compound & space group & case & experiment & method & remark & cell volume per atom [Å³ per atom] \\
\hline
ordered Sn$_{0.25}$Ge$_{0.25}$Si$_{0.5}$O$_2$ & Cmmm & under an applied pressure of 15 GPa & - & MACE-MPA-0 (machine-learned potential) & - & 9.0 \\
ordered KTa$_{0.5}$Nb$_{0.5}$O$_3$ & R-3m & - & - & SevenNet-0 (machine-learned potential) & - & 13.2 \\
211 MAX phase chromium aluminum carbide & - & - & - & PBEsol & - & 10.8 \\
zinc-blende Si$_{0.5}$Ge$_{0.5}$ & F-43m & +1.6% biaxial strain parallel to (110) & - & PBE & - & 22.6 \\
ZnLa$_2$SiO$_6$ & P4/mmm & - & - & PBEsol & - & 11.2 \\
GaBAs$_2$ & P-6m2 & - & - & rVV10 & - & 23.8 \\
In$_2$BSb$_3$ & Imm2 & - & - & r²SCAN & - & 28.7 \\
Cu$_2$Pt$_2$Co & R3m & - & - & EAM (force field) & - & 12.6 \\
CoTi & Pm-3m & -4.5% biaxial strain parallel to (001) & - & LDA & doubtful & 12.0 \\
Al$_2$YLaO$_6$ & I-42m & - & - & PBEsol & - & 10.4 \\
Li4SrSe2Br2 & P4/mmm & -1.5% uniaxial strain along [110] & - & PET-OMAD-S (machine-learned potential) & - & 24.8 \\
Mo2S2SeTe & P3m1 & - & - & LDA & - & 19.2 \\
Sn$_2$ScKO$_6$ & Amm2 & - & - & r²SCAN & - & 13.3 \\
chalcopyrite magnesium silicon phosphide & I-42d & +3% biaxial strain parallel to (001) & unstrained MgSiP2 (I-42d): volume 20.65 Å³/atom (diffraction) & PBE & - & 21.4 \\
CuRuNb$_2$ & P4/mmm & - & - & vdW-DF2 & - & 16.8 \\
CaMgO$_2$ & R-3m & -1% biaxial strain parallel to (11-20) & - & rigid-ion Morse (force field) & - & 11.4 \\
Na$_2$TeO & P31m & - & - & SevenNet-0 (machine-learned potential) & doubtful: it relaxed to a cell whose proportions differ from the given one's by over 8% & 23.3 \\
YSbO$_4$ & Cmmm & under an applied pressure of 7.5 GPa & - & PBE & - & 13.0 \\
ordered Cd$_{0.5}$Zn$_{0.5}$MnSe$_2$ & Pm & - & - & MACE-MPA-0 (machine-learned potential) & - & 26.5 \\
AlB7N8 & Imm2 & at 1.5 GPa & - & PBE+D3(BJ) & - & 9.1 \\
ordered Si$_{0.5}$Ge$_{0.5}$O$_2$ & P1 & - & - & PBEsol & - & 18.0 \\
Ti3Ta3C4Si2 & P3m1 & -0.8% biaxial strain in the (0001) plane & - & PBE & - & 12.5 \\
ordered PbZr$_{0.5}$Ti$_{0.5}$O$_3$ & I4/m & -1.5% biaxial strain parallel to (001) & - & PBEsol & - & 12.7 \\
Ga$_2$Fe$_3$La$_2$Sm$_3$ & I2$_1$3 & - & - & PBE & - & 22.0 \\